LDA (VWN) run on tetragonal NbSbTe in P4/nmm finished: density of states N(E) averaged over approximately EF ± 0.2 eV = 1.070 states/eV per atom
PET-OMat-S (machine-learned potential) run on tetragonal V2Fe3Al in P4/mmm (remark: without LO-TO splitting) finished: highest-frequency Γ mode without LO–TO splitting = 375 cm⁻¹
PBEsol run on hexagonal Zr5Al4 in P6_3/mcm finished: E_form = -0.43 eV/atom [measured: formation enthalpy = -468 kJ/mol (Knudsen effusion)]
MACE-MPA-0 (machine-learned potential) run on tetragonal Hf2MoCo6Al3 in P4/mmm (remark: doubtful: it relaxed to a cell whose proportions differ from the given one's by over 8%) finished: compression modulus = 189 GPa
PET-OMAD-S (machine-learned potential) run on rhombohedral Cd5S4Se in R3m finished: average volume per atom = 25.4 Å³ per atom
MN15 run on triclinic InSeO3F in P-1 finished: absorption edge at α = 10 μm⁻¹ = 7.656 eV, spectral reflectance at 589 nm = 7.159 %, RI at 589 nm = 1.731, optical constant k at λ = 589 nm = 0.000, RI at 193 nm = 1.991, optical constant k at λ = 193 nm = 0.000
vdW-DF-cx run on PtNi6Cu in P4/mmm finished: net spin moment = 0.46 μB per atom
r2SCAN+D3(BJ) run on C4H20B4F2N2O6 in P-1, at 3 GPa finished: calculated Eg (direct) = 4.037 eV
HSE06 run on Sn5ZnSe3Te3 in P3m1, on the lattice of Cd5ZnSe3Te3 finished: calculated VBM–CBM gap = 0.00 eV
HSE06 run on SnClI in Pnma finished: calculated Eg (direct) = 3.171 eV
mBEEF run on cubic CrGa in Fd-3m finished: average volume per atom = 15.0 Å³ per atom [measured: CrGa (R-3m): volume = 13.78 Å³/atom (diffraction)]
PBEsol run on orthorhombic Sr2Fe2O5 in Pbcm, +0.8% strain applied along the [010] axis finished: density of states N(E) averaged over approximately EF ± 0.4 eV = 0.442 states/eV per atom, spin polarization P close to the Fermi level = -37.21 %, largest on-site spin moment = 3.359 μB, E_strained − E_unstrained = 0.249 meV atom⁻¹, uniaxial normal stress (compression negative) = 0.860 GPa [measured: unstrained Sr2Fe2O5 (Pnma): ordered moment = 4.5 μB (for Fe, 77 K)]
r2SCAN-L run on HfZrTaS6, sheet, +1.2% biaxial strain in its plane finished: density of states N(E) averaged over approximately EF ± 0.2 eV = 0.388 states/eV per atom, E_strained − E_unstrained = 3.212 meV atom⁻¹, mean in-plane 2D stress (positive = tensile) = 1.211 N/m
HSE06 run on rhombohedral ZrTa2SiC4 in R3m (remark: doubtful: it includes the strain energy of another functional's geometry) finished: E_form = -0.39 eV/atom
PBEsol run on rhombohedral NbNi4 in R-3m finished: density of states N(E) averaged over approximately EF ± 0.2 eV = 1.563 states/eV per atom, spin polarization P close to the Fermi level = -52.96 %, isotropic shear modulus μ (Hill approximation) = 56.58 GPa, isotropic Young's modulus in the Voigt–Reuss–Hill (VRH) scheme = 155.0 GPa, elastic tensor component C11 = 275.3 GPa, elastic tensor component C12 = 181.9 GPa
PBEsol run on Mn2Fe3Pt2Ni in Pmm2 (remark: not the ground state; doubtful) finished: density of states N(E) averaged over approximately EF ± 0.2 eV = 1.286 states/eV per atom, spin polarization P close to the Fermi level = -17.29 %
PBEsol+DMFT run on tetragonal Mn3CoNi12 in P4/mmm finished: highest long-lived on-site d-electron moment in the paramagnetic (PM) phase = 3.475 μB, max. instantaneous d moment = 3.648 μB
WC run on cubic Rh7Tl in Fm-3m finished: calculated VBM–CBM gap = 0.00 eV
PBEsol+U run on trigonal Cs2UI6 in P-3m1 finished: largest on-site spin moment = 2.120 μB
r2SCAN run on orthorhombic Fe5Co6Ga in Cmmm, +1.5% [001]/[010] shear strain finished: net spin moment = 2.07 μB per atom
PET-OMat-S (machine-learned potential) run on orthorhombic V4AlGa in Cmmm finished: lowest optical-branch frequency at the BZ center (negative for an imaginary mode) = 100.9 cm⁻¹
r2SCAN run on Ba5Mg in P4/mmm finished: average volume per atom = 59.0 Å³ per atom
TPSSh run on orthorhombic Fe4Si3Ge3 in C222, +1.5% strain applied along the [001] axis finished: calculated VBM–CBM gap = 0.70 eV
revTPSS run on Ti4PdCu in P4/mmm finished: density of states N(E) averaged over approximately EF ± 0.2 eV = 0.571 states/eV per atom
r2SCAN run on monoclinic Fe2Co7Pt3 in Cm, same cell size and shape as Fe2Co7Ni3 finished: net spin moment = 1.58 μB per atom
r2SCAN+SOC run on orthorhombic Hf2TaC2N in Imm2 finished: E_form = -1.27 eV/atom
LDA run on orthorhombic WAs in Cmcm, (001)-plane biaxial strain: +3% finished: density of states N(E) averaged over approximately EF ± 0.4 eV = 0.599 states/eV per atom, E_strained − E_unstrained = 20.58 meV atom⁻¹, average in-plane stress (σxx + σyy)/2 (tensile > 0) = 3.929 GPa
AM05 run on orthorhombic Fe2CoNiGe8 in Immm, ε_biax = +1.6% in the (010) plane, all other strains zero finished: density of states N(E) averaged over approximately EF ± 0.4 eV = 0.410 states/eV per atom, spin polarization P close to the Fermi level = 18.12 %, largest on-site spin moment = 0.668 μB
SG4 run on rhombohedral Ag8In3Au in R3m (remark: doubtful: the k-mesh, or the interpolation on it, may be too coarse) finished: density of states N(E) averaged over approximately EF ± 0.4 eV = 0.361 states/eV per atom
r2SCAN run on tetragonal Cs2CuCl3Br in I4mm finished: E_form = -1.57 eV/atom
PET-MAD-S 1.6 (machine-learned potential) run on rhombohedral BaSiF6 in R-3 finished: E_form = -3.82 eV/atom [measured: BaSiF6 (R-3m): formation enthalpy = -2894 kJ/mol (298 K)]
MACE-MPA-0 (machine-learned potential) run on Cs5AgO2Te in P4/mmm finished: isotropic shear modulus μ (Hill approximation) = 7.80 GPa, isotropic Young's modulus in the Voigt–Reuss–Hill (VRH) scheme = 20.52 GPa, elastic tensor component C11 = 30.79 GPa, elastic tensor component C12 = 11.64 GPa, elastic tensor component C13 = 11.38 GPa, elastic tensor component C33 = 37.23 GPa